Crystal	Symmetry	Case	Functional	Remark	Result	experiment
YAuGa	P6₃/mmc	-	MACE-MPA-0 (machine-learned potential)	-	bulk modulus K 83 GPa	-
NiSi	C2/m	-	PBEsol	-	average nearest-neighbor distance at the 4-coordinate Ni site 2.290 angstrom	-
Ir₂CuAl	Fm3̄m	-	PBEsol	-	formation energy per atom -0.34 eV per atom	-
LaRu₂Si₂N	I4/mmm	uniaxially strained by +1.5% along [110]	HSE06	without LO-TO splitting	highest-frequency Γ mode without LO–TO splitting 990 cm⁻¹	-
Bi4O7	P-1	+3% biaxial strain in the (100) plane	r2SCAN	-	longest Bi–neighbour distance in the first coordination sphere 2.888 angstrom; (100) out-of-plane strain -1.709 %	-
CdSc2S4	P-42m	-	r2SCAN	-	static dielectric constant κ 8.7	-
Ga3AlNAs3	Pm	+1% biaxial strain in the (001) plane, other dimensions held	MACE-MPA-0+D3(BJ) (machine-learned potential)	-	strain energy per atom 2.067 meV atom⁻¹; mean in-plane normal stress in the tension-positive convention 1.692 GPa	-
KBa₂InBr₆	R3	-	MACE-MPA-0 (machine-learned potential)	without LO-TO splitting	highest-frequency Γ mode without LO–TO splitting 124 cm⁻¹	-
Ba₂Rh₂Zn	R3̄m	(0001) biaxial strain, ε = -1.6%	PBEsol	-	frequency of the lowest Γ-point optical mode (negative values denote imaginary frequencies) 27.78 cm⁻¹	-
La₄S₂TeSeH₄	C2/m	(001) biaxial strain, ε = +2.4%	r2SCAN+D3(BJ)-ATM	-	static dielectric constant κ 16.1	-
V₂Ru	P3̄m1	-	RPA@r2SCAN	-	formation energy per atom -0.34 eV per atom	-
AgHg₂AlTe₄	I4̄2m	-	r2SCAN	-	frequency of the lowest Γ-point optical mode (negative values denote imaginary frequencies) 23.28 cm⁻¹; mean phonon thermal conductivity κph at a temperature of 300 K 0.857 W m-1 K-1; κL perpendicular to c at 300 K 0.929 W m-1 K-1; lattice contribution to the c-axis thermal conductivity at 300 K 0.714 W m-1 K-1; mean phonon thermal conductivity κph at 300 K, excluding phonon-isotope scattering 0.859 W m-1 K-1	-
GaAl₂PBi₂	P3m1	constrained to the GaAl₂PSb₂ lattice	MS2	-	density of electronic states g(E) within roughly 0.2 eV on either side of the Fermi level 0.072 states/eV per atom	-
Rb₂HOBr	P2₁/m	uniaxially strained by +1% along [001]	PBEsol	-	static dielectric constant κ 6.7	-
Cu₂Au	Immm	constrained to the Pd₂Au lattice	AM05	-	calculated bandgap 0.00 eV	-
Ti₅Mo	P3̄m1	-	r2SCAN	-	mean atomic volume 16.6 A^3/atom	-
La4N2O3	C2/m	-	r2SCAN	-	frequency of the lowest Γ-point optical mode (negative values denote imaginary frequencies) 66.89 cm⁻¹; average ε∞ 5.251; orientationally averaged refractive index in the long-wavelength limit 2.292	-
BaSbAsO₆	P312	-	DD-PBE0	-	calculated direct band gap 6.369 eV	-
RbNaZnF₆	P312	-	r2SCAN	-	mean atomic volume 17.5 A^3/atom	-
BaLaCd₂Sn₂	P3̄m1	-	PBEsol	-	volumetric mass density 6.861 g/cm³; average distance from each atom to its closest neighbor 3.057 angstrom; cell parameter a 4.911 angstrom; lattice parameter c 8.558 angstrom; average nearest-neighbor distance at the 3-coordinate Cd site 2.858 angstrom	-
RbCaIrH₆	F4̄3m	-	r2SCAN	-	static dielectric constant κ 12.8	-
HfAlS	P4/nmm	-	r2SCAN	-	mean atomic volume 17.8 A^3/atom	-
Ni₂Bi	Fd3̄m	-	PBEsol	-	formation energy per atom 0.20 eV per atom	-
Mg2NF	I41/amd	at 10 GPa	r2SCAN	-	volume change -7.737 %	-
Nd₂Ir₃Pt	R3̄m	-	MACE-MPA-0 (machine-learned potential)	-	bulk modulus K 167 GPa	-
MnRuNiAl	F4̄3m	-	HSE06	-	calculated bandgap 0.00 eV	-
ScCo₃B₂	P6/mmm	-	r2SCAN	-	density of electronic states g(E) within roughly 0.2 eV on either side of the Fermi level 0.502 states/eV per atom	-
Cu₂NiPt	P4/mmm	-	LDA (VWN)	-	calculated bandgap 0.00 eV	-
L10 CoPt	P4/mmm	-	OFR2	-	mean atomic volume 13.0 A^3/atom	volume 13.34 Å³/atom (diffraction)
Sr₂PtSe	P4/mmm	-	r2SCAN	-	mean atomic volume 30.0 A^3/atom	-
cinnabar cadmium telluride	P3₁21	-	HSE06	-	calculated bandgap 1.00 eV	CdTe (phase not stated): band gap 1.44 eV (298 K, one of two phases listed, phase not identified)
Cu₂ZnSiS₂Se₂	Fmm2	-	HSE06	without LO-TO splitting	highest-frequency Γ mode without LO–TO splitting 476 cm⁻¹	-